Computed values

Cu3Cd2Zn2Al3Te8Se2 in P1 was studied in r²SCAN, where its bulk modulus B equals 53 GPa.
the (011) Mg$_{7}$MoInSn$_{7}$Sb$_{16}$ surface in P1 was studied in r²SCAN+rVV10, where its surface energy σ equals 0.54 J/m².
Cs$_{5}$Rb$_{10}$Cu$_{15}$SbO$_{4}$(AsO$_{4}$)$_{9}$ in Cm was studied in r²SCAN, where its E$_{f}$ equals -1.38 eV per atom.
Within PET-MAD, Os$_{2}$B$_{3}$ in P6$_{3}$/mmc (temperature: 1600) is found to have a difference between the highest and lowest coefficients of linear thermal expansion along the lattice axes over 300–1600 K, from molecular dynamics with a universal machine-learning interatomic potential of 4.4 10⁻⁶/K.
the (411) Zr$_{4}$TiGe$_{3}$ surface in I4/mcm was studied in r²SCAN, where its surface energy σ equals 1.85 J/m².
Within r²SCAN, ThMo$_{2}$O$_{8}$ in I4/m is found to have a bulk modulus B of 31 GPa.
the (107) Hf$_{5}$Au$_{10}$Zn$_{3}$In$_{2}$ surface in I4/mmm was studied in r²SCAN, where its surface energy σ equals 1.31 J/m².
Within r²SCAN, Be$_{6}$BN$_{4}$ in P$\bar{3}$m1 is found to have a calculated energy gap of 0.00 eV.
Within r²SCAN, Mg$_{8}$Hg$_{4}$Ti$_{8}$O$_{11}$ in P$\bar{3}$m1 is found to have an E$_{f}$ of -2.08 eV per atom.
LiBa$_{2}$OsO$_{6}$ in Fm$\bar{3}$m was studied in r²SCAN+U, where its elastic shear modulus equals 43 GPa and its E equals 111 GPa.
ordered Sn$_{0.5}$Ge$_{1.5}$S$_{3}$ in P2$_{1}$ was studied in r²SCAN, where its bulk modulus B equals 13 GPa.
The (001) surface of InVO2 in C2/m was studied in r²SCAN, where its surface energy σ equals 0.48 J/m².
Within r²SCAN, UNiSi$_{2}$ in Cmcm is found to have a ρ of 8.93 g/cc, a decomposition energy (negative if stable) of -60 meV atom⁻¹, a cohesive energy per atom of 5.52 eV per atom and an electronic DOS g(E$_{F}$) of 0.56 per eV per atom.
Within r²SCAN+rVV10, HfZrSe4 in C2/c is found to have a net magnetic moment μ of 0.00 μB/atom.
Within r²SCAN, the (107) surface of Sc3Ag2Zn2 in I4mm is found to have a surface energy σ of 1.36 J/m².
CsCuTiSeS$_{2}$ in Cmc2$_{1}$ was studied in r²SCAN+rVV10, where its calculated smallest valence-to-conduction band separation at the same k-point equals 0.85 eV.
The (100) surface of CoCuBe2 in P4/mmm was studied in r²SCAN, where its surface energy σ equals 2.46 J/m².
the (001) MgGa$_{2}$Se$_{4}$ surface in P2/m was studied in r²SCAN+rVV10, where its ionization potential equals 6.33 eV.
Within r²SCAN, Ru$_{5}$ZnAl$_{7}$ in Cmmm is found to have an elastic shear modulus of 106 GPa and an E of 266 GPa.
the (0001) Cu$_{2}$SiSe$_{3}$ surface in P3$_{1}$ was studied in r²SCAN (remark: may be polar), where its surface energy σ equals 0.47 J/m².
Cs3ZnCl5 in I4/mcm was studied in HSE, where its calculated energy gap equals 5.79 eV.
A neutral O vacancy in Cu3Ta7O19 in P63/m was studied in r²SCAN, where its vacancy-induced change in total magnetic moment equals 0.00 μ_B.
ThFeSn in F$\bar{4}$3m was studied in r²SCAN, where its E$_{f}$ equals -0.19 eV per atom.
Al2AsP in I-42d was studied in r²SCAN+rVV10, where its E$_{f}$ equals -0.67 eV per atom.
Within r²SCAN, the (111) spinel LiTi$_{2}$O$_{4}$ surface is found to have a vacuum work function of 2.95 eV.
TlAuS2 in P4/mbm was studied in r²SCAN, where its net magnetic moment μ equals 0.00 μB/atom.
Within RPBE, the (210) L12 CuAu$_{3}$ surface is found to have a COOH adsorption energy (RPBE) of -0.25 eV.
Within r²SCAN+rVV10, Cs6CdCl8 in Fm-3m is found to have a ρ of 3.18 g/cc, a decomposition energy (negative if stable) of 64 meV atom⁻¹ and a cohesive energy per atom of 3.22 eV per atom.
Within r²SCAN, CuAlTe$_{2}$ in I$\bar{4}$2d is found to have a ρ of 5.24 g/cc, a decomposition energy (negative if stable) of -35 meV atom⁻¹ and a cohesive energy per atom of 3.43 eV per atom. Measurements on CuAlTe2 (I-42d) find a density of 5.5 g/cm³ (chalcopyrite).
NdO in Fm$\bar{3}$m was studied in r²SCAN, where its E$_{f}$ equals -2.97 eV per atom. When NdO (Fm-3m) is measured, the formation enthalpy is -574.3 kJ/mol, or -2.976 eV/atom (rocksalt, powder, high temperature oxide melt solution calorimetry).
KNiGe in P4/nmm was studied in r²SCAN+rVV10, where its ρ equals 4.19 g/cc, its decomposition energy (negative if stable) equals 82 meV atom⁻¹, its cohesive energy per atom equals 3.46 eV per atom and its electronic DOS g(E$_{F}$) equals 0.34 per eV per atom.
Within HSE06+TS (on r²SCAN+rVV10's structures), CaAu(BF$_{4}$)F$_{6}$ in P3 (scheme: MBD-FI, parts: layers) is found to have a HSE06 exfoliation energy E$_{exf}$ with TS dispersion correction of 5.8 meV Å⁻².